Simulation summary

sodium antimonide (Pmm2), at 2 GPa / DFT-LDA / V/N 25 Å^3/atom [expt.: Na3Sb (P63/mmc) at ambient pressure: volume = 29.48 Å³/atom (diffraction)]
bismuth dioxide (P42/mnm), at 2 GPa / r2SCAN meta-GGA / a-axis length 5.081 Å / length of lattice vector c 3.531 Å / mass per unit volume 8.780 g/cm³ / mean NN distance 2.210 Å / shortest Bi–neighbor distance in the first coordination shell 2.210 Å / distance from bismuth to the furthest atom in its first coordination sphere 2.243 Å
PdNi2Si6 (I4/mmm), at 4.5 GPa / DFT (PBE) / density of states within about 0.2 eV of the Fermi energy 0.302 states/eV per atom
HfSi2O6 (C222), +5.4% shear strain between [100] and [010] / DFT (PBE) / electron band mass 0.60 m0